hybrid DFT (HSE06) gives Ca2VO3 (P-3m1) a formation energy from the elements of -2.81 eV atom⁻¹.
DFT (r2SCAN) gives Nb2Re (I4/mmm) a V/N of 16.8 Å^3/atom.
hybrid DFT (HSE06) gives SrTe2O7 (P2_12_12_1) a calculated minimum direct band gap of 3.43 eV.
DFT (r2SCAN) predicts that the (11-20) surface of HfTiCu (P63/mmc) has a surface energy per unit area of 1.81 J/m².
DFT (r2SCAN) predicts that LiHgSi3B3O12 (P-1) has a V/N of 10.8 Å^3/atom.
hybrid DFT (HSE06) gives ordered In0.8Ga0.2As (C2) a formation energy from the elements of -0.36 eV atom⁻¹.
DFT (r2SCAN) gives Ru3Ge(1 0 2) surface (P4/mmm) (slab: large) an energy of fluorine adsorption with the regularized-restored SCAN (r²SCAN) functional of -0.34 eV.
DFT (r2SCAN) gives KGaS2 (I-42d) a V/N of 25.2 Å^3/atom.
Measurements on TlInSe2 (I4/mcm) find a volume of 27.90 Å³/atom (diffraction). DFT (r2SCAN) predicts that TlInSe2 (R-3m) has a V/N of 27.3 Å^3/atom.
r²SCAN+rVV10 predicts that Ag2GaAlTe4 (I-4) has a V/N of 30.3 Å^3/atom.
DFT (r2SCAN) predicts that Li6Ca3MgP2N8 (P1) has a high-frequency dielectric constant ε∞ (r2SCAN) of 4.45.
r²SCAN+rVV10 gives the (01-11) surface of In2Se (P-3m1) a surface energy per unit area of 0.39 J/m².